First-principles data

With PET-OMat-S (machine-learned potential), we obtain for rhombohedral MnNiTe2 in R-3m, rhombohedral an elastic modulus C44 of 39.33 GPa.

With Stillinger-Weber (force field), we obtain for rhombohedral Zn3S2Te in R3, rhombohedral an elastic modulus C44 of 29.78 GPa and a frequency of the highest optical mode at Γ in the computed cell of 434.6 cm^-1.

Calculations on trigonal TiSiC2 in P3m1, trigonal with PET-MAD-S 1.6 (machine-learned potential) yield an elastic modulus C44 of 95.48 GPa, a Poisson's ratio from the Hill-averaged bulk and shear moduli of 0.278, a longitudinal sound speed in the polycrystalline material of 9.471 km s⁻¹, an aggregate shear-wave velocity VS of 5.249 km s⁻¹ and a Debye temperature from elastic constants of 766.6 K.

With MEAM (force field), we obtain for tetragonal MnCoFeNi5 in P4/mmm, tetragonal an elastic modulus C44 of 95.08 GPa and a frequency of the highest optical mode at Γ in the computed cell of 302.9 cm^-1.

With MACE-MPA-0+D3(BJ) (machine-learned potential), we obtain for Ga2TeSe in P3m1 an elastic modulus C44 of 13.27 GPa and a Poisson's ratio from the Hill-averaged bulk and shear moduli of 0.250.

Calculations on trigonal Sn2CSi9 in P3, trigonal with GFN1-xTB (tight binding) yield an elastic modulus C44 of 34.58 GPa, a frequency of the highest optical mode at Γ in the computed cell of 587.2 cm^-1, a ΔE_mix vs. P3 SnSi3 and P3 CSi3 of -34.88 meV per atom, a Poisson's ratio from the Hill-averaged bulk and shear moduli of 0.308, a longitudinal sound speed in the polycrystalline material of 6.851 km s⁻¹ and an aggregate shear-wave velocity VS of 3.605 km s⁻¹.

With GFN1-xTB (tight binding), we obtain for tetragonal InGa2As3 in I-4m2, tetragonal an elastic modulus C44 of 26.47 GPa, a Poisson's ratio from the Hill-averaged bulk and shear moduli of 0.331, a longitudinal sound speed in the polycrystalline material of 4.123 km s⁻¹, an aggregate shear-wave velocity VS of 2.074 km s⁻¹ and a Debye temperature from elastic constants of 238.2 K.

With PET-OMat-S (machine-learned potential), we obtain for HfWTe8 in P422 an elastic modulus C44 of 8.73 GPa.

Calculations on ScInN2 in P3m1 with PET-OMAD-S (machine-learned potential) yield an elastic modulus C44 of 43.89 GPa.

Calculations on Li4In3GaSe8 in R3m with MACE-MPA-0+D3(BJ) (machine-learned potential) yield an elastic modulus C44 of 11.13 GPa, a frequency of the highest optical mode at Γ in the computed cell of 434.3 cm^-1, a ΔE_mix vs. R3m LiInSe2 and R3m LiGaSe2 of 0.504 meV per atom, a Poisson's ratio from the Hill-averaged bulk and shear moduli of 0.337, a longitudinal sound speed in the polycrystalline material of 3.524 km s⁻¹ and an aggregate shear-wave velocity VS of 1.748 km s⁻¹.

With PET-MAD-S 1.6 (machine-learned potential), we obtain for tetragonal RuCuAl4 in I422, tetragonal (remark: doubtful: the cell is unstable against strain in DFT) an elastic modulus C44 of 70.05 GPa.

With MACE-MPA-0 (machine-learned potential), we obtain for wurtzite indium mononitride in P63mc, hexagonal an elastic modulus C44 of 49.40 GPa, a Poisson's ratio from the Hill-averaged bulk and shear moduli of 0.300, a longitudinal sound speed in the polycrystalline material of 5.247 km s⁻¹, an aggregate shear-wave velocity VS of 2.806 km s⁻¹ and a Debye temperature from elastic constants of 369.0 K. When it is measured, the Debye temperature is 660 K (wurtzite, calorimetric, calorimetry). When InN (P63mc) is measured, the C44 is 55 GPa (film, grazing-incidence inelastic x-ray scattering).

Calculations on rhombohedral ordered LiTa0.5Nb0.5O3 in R3, rhombohedral with r2SCAN yield an elastic modulus C44 of 75.33 GPa, a Poisson's ratio from the Hill-averaged bulk and shear moduli of 0.238, a longitudinal sound speed in the polycrystalline material of 6.181 km s⁻¹, an aggregate shear-wave velocity VS of 3.623 km s⁻¹ and a Debye temperature from elastic constants of 545.5 K.

With MACE-MPA-0 (machine-learned potential), we obtain for rhombohedral BaNi2Bi2O8 in R-3, rhombohedral (remark: doubtful: it relaxed to a cell whose proportions differ from the given one's by over 8%) an elastic modulus C44 of 26.95 GPa, a Poisson's ratio from the Hill-averaged bulk and shear moduli of 0.290, a longitudinal sound speed in the polycrystalline material of 3.730 km s⁻¹, an aggregate shear-wave velocity VS of 2.028 km s⁻¹ and a Debye temperature from elastic constants of 267.1 K.

Calculations on ScZr2CN2 in P3m1 with PET-MAD-S 1.6 (machine-learned potential) yield an elastic modulus C44 of 150.9 GPa and a Poisson's ratio from the Hill-averaged bulk and shear moduli of 0.201.

With MACE-MPA-0 (machine-learned potential), we obtain for hexagonal KNa4Ba in P-6m2, hexagonal an elastic modulus C44 of 3.16 GPa and a Poisson's ratio from the Hill-averaged bulk and shear moduli of 0.295.

Calculations on tetragonal Co2NiCu in I4/mmm, tetragonal with SevenNet-l3i5 (machine-learned potential) yield an elastic modulus C44 of 122.6 GPa, a Poisson's ratio from the Hill-averaged bulk and shear moduli of 0.344, a longitudinal sound speed in the polycrystalline material of 6.260 km s⁻¹, an aggregate shear-wave velocity VS of 3.051 km s⁻¹ and a Debye temperature from elastic constants of 457.4 K.

With PET-OMat-S (machine-learned potential), we obtain for rhombohedral Ag2Au3Bi in R32, rhombohedral an elastic modulus C44 of 31.30 GPa, a frequency of the highest optical mode at Γ in the computed cell of 132.6 cm^-1 and a ΔE_mix vs. R32 Au5Bi and R32 Ag5Bi of -25.21 meV per atom.

With MACE-MPA-0 (machine-learned potential), we obtain for calcite-type scandium orthoborate an elastic modulus C44 of 64.82 GPa, a Poisson's ratio from the Hill-averaged bulk and shear moduli of 0.285, a longitudinal sound speed in the polycrystalline material of 8.672 km s⁻¹, an aggregate shear-wave velocity VS of 4.758 km s⁻¹ and a Debye temperature from elastic constants of 725.5 K.

Calculations on tetragonal LiGaO2 (lithium metagallate) in P4/mmm, tetragonal with MACE-MPA-0 (machine-learned potential) yield an elastic modulus C44 of 138.9 GPa.

Calculations on Cd3Hg3S2Se4 in P3m1 with PET-OMat-S (machine-learned potential) yield an elastic modulus C44 of 13.28 GPa and a Poisson's ratio from the Hill-averaged bulk and shear moduli of 0.350.

Calculations on trigonal ordered CuIn0.5Ga0.5O2 in P-3m1, trigonal with MACE-MPA-0 (machine-learned potential) yield an elastic modulus C44 of 27.30 GPa, a Poisson's ratio from the Hill-averaged bulk and shear moduli of 0.347, a longitudinal sound speed in the polycrystalline material of 5.579 km s⁻¹, an aggregate shear-wave velocity VS of 2.697 km s⁻¹ and a Debye temperature from elastic constants of 384.4 K.

Calculations on rhombohedral ordered CdSn0.5Ge0.5O3 in R3, rhombohedral with MACE-MPA-0 (machine-learned potential) yield an elastic modulus C44 of 70.17 GPa, a frequency of the highest optical mode at Γ in the computed cell of 675.5 cm^-1, a Poisson's ratio from the Hill-averaged bulk and shear moduli of 0.290, a longitudinal sound speed in the polycrystalline material of 5.904 km s⁻¹, an aggregate shear-wave velocity VS of 3.210 km s⁻¹ and a Debye temperature from elastic constants of 468.9 K.

With PET-MAD-S 1.6 (machine-learned potential), we obtain for HfZrCN in P3m1 an elastic modulus C44 of 105.7 GPa.

With PET-OMat-S (machine-learned potential), we obtain for CoCu2 in P-3m1 an elastic modulus C44 of 50.82 GPa, a Poisson's ratio from the Hill-averaged bulk and shear moduli of 0.325, a longitudinal sound speed in the polycrystalline material of 5.165 km s⁻¹, an aggregate shear-wave velocity VS of 2.631 km s⁻¹ and a Debye temperature from elastic constants of 389.3 K.

Calculations on tetragonal MnFeNi in I4mm, tetragonal with PET-OMat-S (machine-learned potential) (remark: not the ground state) yield an elastic modulus C44 of 101.4 GPa.

Calculations on tetragonal Cs5Ca2As3 in I4/mmm, tetragonal with PBE yield an elastic modulus C44 of 7.86 GPa, a frequency of the highest optical mode at Γ in the computed cell of 172.0 cm^-1, a Poisson's ratio from the Hill-averaged bulk and shear moduli of 0.255, a longitudinal sound speed in the polycrystalline material of 2.782 km s⁻¹, an aggregate shear-wave velocity VS of 1.596 km s⁻¹ and a Debye temperature from elastic constants of 154.0 K.

With EAM (force field), we obtain for tetragonal MoNi in P4/nmm, tetragonal (remark: doubtful: it relaxed to a cell whose proportions differ from the given one's by over 8%) an elastic modulus C44 of 93.43 GPa, a Poisson's ratio from the Hill-averaged bulk and shear moduli of 0.286, a longitudinal sound speed in the polycrystalline material of 5.271 km s⁻¹, an aggregate shear-wave velocity VS of 2.883 km s⁻¹ and a Debye temperature from elastic constants of 398.9 K.

Calculations on tetragonal ordered Sn0.5Si0.5O2 in I41/amd, tetragonal with PBE yield an elastic modulus C44 of 77.30 GPa, a Poisson's ratio from the Hill-averaged bulk and shear moduli of 0.304, a longitudinal sound speed in the polycrystalline material of 7.499 km s⁻¹, an aggregate shear-wave velocity VS of 3.979 km s⁻¹ and a Debye temperature from elastic constants of 595.1 K.

Calculations on trigonal ordered Cd0.5Hg0.5Se0.5Te0.5 in P3m1, trigonal with PET-MAD-S 1.6 (machine-learned potential) yield an elastic modulus C44 of 11.35 GPa, a Poisson's ratio from the Hill-averaged bulk and shear moduli of 0.356, a longitudinal sound speed in the polycrystalline material of 2.989 km s⁻¹, an aggregate shear-wave velocity VS of 1.414 km s⁻¹ and a Debye temperature from elastic constants of 148.8 K.

Calculations on chalcopyrite BeGeAs2 with PBE yield an elastic modulus C44 of 62.58 GPa, a Poisson's ratio from the Hill-averaged bulk and shear moduli of 0.201, a longitudinal sound speed in the polycrystalline material of 5.413 km s⁻¹, an aggregate shear-wave velocity VS of 3.310 km s⁻¹ and a Debye temperature from elastic constants of 398.7 K.

With PET-OMat-S (machine-learned potential), we obtain for tetragonal ordered Cs0.5Li0.5Br in P4/nmm, tetragonal an elastic modulus C44 of 4.04 GPa and a Poisson's ratio from the Hill-averaged bulk and shear moduli of 0.333.